Computed values

Th3P2 [I41/amd]
functional: r2SCAN
formation energy: -1.2 eV per atom

Li2NbV3O8 [P4332]
functional: r2SCAN+U
formation energy: -2.6 eV per atom

KAg2F4 [I4/mmm]
functional: r2SCAN+rVV10
formation energy: -1.7 eV per atom

cubic perovskite LaTiO3, spin-paired calculation
functional: PBE
formation energy: -3.2 eV per atom

Mn4Rh [Cmmm]
functional: r2SCAN
formation energy: -0.3 eV per atom

Tm2RhSn2 [C2/m]
functional: PBE
formation energy: -0.8 eV per atom

CrNb2O6 [P42/mnm]
functional: r2SCAN+U+rVV10
formation energy: -2.8 eV per atom

Cs2NaSbCl6 double perovskite [Fm-3m]
functional: HSEsol
formation energy: -1.7 eV per atom

MnWO4 [I41/a]
functional: r2SCAN+U
formation energy: -2.2 eV per atom
lab value: MnWO4 (P2/c): formation enthalpy = -1305 kJ/mol (powder, 298.15 K)

BaAlBO4 [P31c]
functional: r2SCAN
formation energy: -3.1 eV per atom

Ti7F27 [R-3]
functional: r2SCAN+U
formation energy: -3.6 eV per atom

Ce2In4GaBi [I4/mmm]
functional: r2SCAN
formation energy: -0.5 eV per atom

VRhAs [Pnma]
functional: r2SCAN
formation energy: -0.6 eV per atom

Li2PtGa [F-43m]
functional: r2SCAN
formation energy: -0.7 eV per atom

La3CBr5 [C2/c]
functional: r2SCAN+rVV10
formation energy: -1.9 eV per atom

BaFeSi [P63/mmc]
functional: r2SCAN
formation energy: -0.1 eV per atom